Al4SnSb2Te in I-4; r2SCAN+rVV10; net magnetic moment μ: 0.0 μB/atom
TaNb2Sn in P-4m2; DFT-r2SCAN; enthalpy of formation: -0.2 eV per atom
YB2C2(001) in Pbam; DFT-r2SCAN; electron work function: 2.9 eV
AgBi8Cu7O8Se2S6 in Pm; r2SCAN+rVV10; crystallographic density Dx: 8.49 g/cc; formation energy ΔEcp relative to the most competing phases: 12 meV per atom; cohesive energy: 3.88 eV per atom
WTa2TiTl2O11 in C2/c; Meep, on r2SCAN with the gap of HSE06; efficiency of one zone of a flat lens at a wavelength of 532 nm: 79 %
BiBa4Sb3O12 in R-3; DFT-r2SCAN; enthalpy of formation: -2.2 eV per atom
ScLiS2 in R-3m, temperature: 300, grain: 20; Boltzmann equation in PET-MAD, on a structure that the potential relaxed and DFT didn't; relative coherence contribution to the lattice thermal conductivity at room temperature (BTE, machine-learned potential): 3.63 %; fraction of the scattering of heat-carrying phonons arising from four-phonon (4ph) processes at room temperature in a Boltzmann transport calculation with a machine learning interatomic potential (MLIP): 15.8 %; thermal-conductivity-weighted median phonon mean free path at room temperature from the BTE with a machine-learning interatomic potential: 13.2 nm; 300 K lattice thermal conductivity (LTC) along a from the Peierls–Boltzmann equation using a machine-learned potential: 7.18 W/m-K; MLIP-BTE κl ∥ b at room temperature: 7.18 W/m-K; MLIP-based BTE lattice thermal conductivity along c at room temperature: 2.25 W/m-K
Ta2HfMg3Nd2La2Ba2O18 in P2_1/c, temperature: 600; Boltzmann equation in r2SCAN; mean fractional phonon linewidth at T = 600 K from r²SCAN Boltzmann transport calculations: 9.56 %
Sc2B3 in Cmcm; DFT-r2SCAN; V/N: 11 Å^3/atom
BeFeGe in I4mm; DFT-r2SCAN; modulus of rigidity (G): 145 GPa; modulus of elasticity in tension: 346 GPa
Bi2OF4 in R-3m; r2SCAN+rVV10; modulus of rigidity (G): 24 GPa; modulus of elasticity in tension: 66 GPa
Be6SiO8 in P-42m; DFT-HSE06; calculated direct band gap: 8.56 eV
KBiO3 in R-3c; DFT-r2SCAN; enthalpy of formation: -1.2 eV per atom
SnIF in P4/nmm; MS2; enthalpy of formation: -1.3 eV per atom
HBO2 in P1; DFT-r2SCAN; V/N: 7 Å^3/atom [observed: HBO2 (P21/c): volume = 8.87 Å³/atom (diffraction)]
ZnAgSi3AsP4 in P1; DFT-r2SCAN; V/N: 20 Å^3/atom
SnSr2 in Pnma, temperature: 600; DFT-r2SCAN; κL along the highest-κ direction at 600 K (r2SCAN, BTE): 0.60 W/m-K; isotopically pure average lattice thermal conductivity at 600 K (r2SCAN, BTE): 0.59 W/m-K; fractional four-phonon contribution to the inverse lifetime of heat-carrying phonons at 600 K from Boltzmann transport theory at the r2SCAN level: 16.0 %; phonon mean free path at 50% cumulative lattice thermal conductivity at 600 K (BTE, r2SCAN): 5.5 nm; κL along a at 600 K (BTE, r2SCAN): 0.58 W/m-K; BTE-calculated b-direction phonon thermal conductivity κph at 600 K in r2SCAN: 0.59 W/m-K
ZnBa2TeO6 in Fm-3m; DFT-HSE06; calculated VBM–CBM gap: 2.8 eV [observed: ZnBa2TeO6 (12-layer polytype, R-3m): band gap = 3.52 eV (powder, UV-visible absorption)]
Cu2TlRbGe2S6 in P4cc, temperature: 300; DFT-r2SCAN; fractional four-phonon contribution to the inverse lifetime of heat-carrying phonons at room temperature from Boltzmann transport theory at the r2SCAN level: 21.2 %; phonon mean free path at 50% cumulative lattice thermal conductivity at room temperature (BTE, r2SCAN): 3.8 nm
SnHfSe4 in P2/c, carriers: electrons, per-atom: 0.05; DFT-r2SCAN; Tc at 0.05 e/atom electron doping (r2SCAN): 1.2 K; anisotropic Tc at a doping of 0.05 electrons per atom (r2SCAN): 1.2 K; λ (r2SCAN, electron doping of 0.05 e/atom): 0.46; r2SCAN logarithmically averaged phonon energy ħω_log with 0.05 added electrons per atom: 12.5 meV
ZnCuTmS3 in R3m; r2SCAN+rVV10 (remark: 4f moments left out); net magnetic moment μ: 0.0 μB/atom
Dy2PS in R-3m; DFT-r2SCAN; V/N: 22 Å^3/atom
Ta4Sn3O13 in R3m; DFT-r2SCAN; calculated VBM–CBM gap: 2.8 eV
RuYPb2O6 in C2/m; DFT-r2SCAN; calculated VBM–CBM gap: 0.5 eV
CdCu2GeSeS3 in Cm; TASK; calculated VBM–CBM gap: 1.1 eV
Hf5Si3B(0001) in P6_3/mcm; DFT-PBEsol; surface energy σ: 2.3 J/m²
W3MoOs4 in Pmm2; DFT-r2SCAN; net magnetic moment μ: 0.0 μB/atom
LiUF6 in R-3; r2SCAN+U (remark: the magnetic order is undecided); net magnetic moment μ: 0.1 μB/atom
NaLi4F5 in C2/m; DFT-r2SCAN; crystallographic density Dx: 2.73 g/cc; formation energy ΔEcp relative to the most competing phases: 32 meV per atom; cohesive energy: 4.27 eV per atom
GaRb2CsOS2 in P2_1/c; DFT-r2SCAN; V/N: 29 Å^3/atom
Sn8Hg(100) in Pmm2; r2SCAN+rVV10 (remark: may be polar); surface energy σ: 0.6 J/m²
K2AlOHF5 in P2; DFT-HSE06; calculated VBM–CBM gap: 7.2 eV